First-principles data

1. silicon arsenide in I4mm, No. 107: GGA-PBEsol theoretical E_gap 0.0 eV; vs expt.: SiAs (C2/m): band gap = 1.45 eV (powder, diffuse reflectance)
2. In₄Ga₂P₃As₃ in P3m1, No. 156: HSE06 theoretical smallest valence-to-conduction band gap at the same k-point 0.807 eV
3. Pb₅Ge₂S₅Se₂ in R3m, No. 160: LC-ωPBE+SOC theoretical E_gap 4.2 eV
4. Al₃P₂As in Imm2, No. 44, +1.5% biaxial strain in the (100) plane, other dimensions held: GFN1-xTB (tight binding) E_strained − E_unstrained 4.789 meV per atom, average in-plane normal stress (+ tensile, − compressive) 2.285 GPa
5. W₅Mo₄ in I4/mmm, No. 139, -3% biaxial strain in the (100) plane, other dimensions held: r²SCAN lowest zone-center optical phonon frequency (negative if imaginary) 131.5 cm^-1
6. YLiSe₂ in P-3m1, No. 164: PET-OMat-S+D3(BJ) (machine-learned potential) B0 44 GPa
7. kesterite Cu2CdGeS4 in I-4: r²SCAN V/N 20 Å^3/atom; vs expt.: Cu2CdGeS4 (Pmn21): volume = 19.85 Å³/atom (diffraction)
8. AlB₂N₃ in P3m1, No. 156: MN12-SX theoretical E_gap 4.6 eV
9. LiLaSTe in P3m1, No. 156: mBEEF direction-averaged hole mass mh (harmonic mean) 0.635 m₀
10. Zr₂RuAl₃ in R-3m, No. 166: PET-OMAD-S (machine-learned potential) shear modulus (VRH average) 63.94 GPa, E_VRH 164.7 GPa, stiffness matrix element C11 207.5 GPa, stiffness matrix element C12 95.42 GPa, stiffness matrix element C13 84.69 GPa, stiffness matrix element C33 219.3 GPa
11. γ-Si3N4 in Fd-3m, +1% biaxial strain in the (111) plane: r²SCAN lowest zone-center optical phonon frequency (negative if imaginary) 311.9 cm^-1
12. magnesium thiogallate in P-42m, No. 111: HSE06 volumetric mass density 3.126 g cm⁻³, average nearest-neighbor distance 2.317 Å, lattice parameter a 5.206 Å, c lattice constant 5.722 Å, average nearest-neighbor distance at the 3-coordinate S site 2.346 Å
13. SrPtSb2 in Cmmm: r²SCAN (remark: doubtful) mean Fermi speed 5.453 10⁵ m/s
14. CaSiAs2 in I-42d: GGA-PBEsol (remark: doubtful: the cell is unstable against strain in DFT) stiffness matrix element C11 124.0 GPa, stiffness matrix element C12 49.43 GPa, stiffness matrix element C13 35.17 GPa, stiffness matrix element C33 41.27 GPa, stiffness matrix element C44 16.05 GPa
15. ZrTi₃S₈ in R-3m, No. 166: optB88-vdW (remark: without LO-TO splitting) highest Γ-point phonon frequency 370 cm^-1
16. Ca₆SnSe₂S₆ in Fm-3m, No. 225: mBEEF conduction-band effective mass 0.43 m₀
17. SrCa₃Ga₂ in P4mm, No. 99: GGA-PBEsol B0 27 GPa
18. TaZrVN₃ in P3, No. 143: GGA-PBEsol (remark: without LO-TO splitting) highest Γ-point phonon frequency 706 cm^-1
19. Ag₂Pd₃Sn₂ in R3m, No. 160: PET-OMAD-S (machine-learned potential) shear modulus (VRH average) 22.88 GPa, E_VRH 64.48 GPa, stiffness matrix element C11 163.0 GPa, stiffness matrix element C12 119.6 GPa, stiffness matrix element C13 85.97 GPa, stiffness matrix element C33 158.7 GPa
20. Zn₄SeTe₃ in P3m1, No. 156: GGA-PBEsol V/N 27 Å^3/atom
21. LaHfP₂ in R-3m, No. 166: LDA D(E) averaged from about 0.2 eV below to about 0.2 eV above EF 0.368 states/eV per atom, mean Fermi speed 6.455 10⁵ m/s
22. AgCuIn₂Te₄ in I-4, No. 82: r²SCAN lowest zone-center optical phonon frequency (negative if imaginary) 39.80 cm^-1
23. CsBC in P6₃/mmc, No. 194: WC V/N 15 Å^3/atom
24. ScAgO₂ in P6₃/mmc, No. 194, at 12 GPa: GW (G0W0@r²SCAN) theoretical E_gap 3.7 eV; vs expt.: ScAgO2 (R-3m) at ambient pressure: optical gap = 3.8 eV (powder, diffuse reflectance)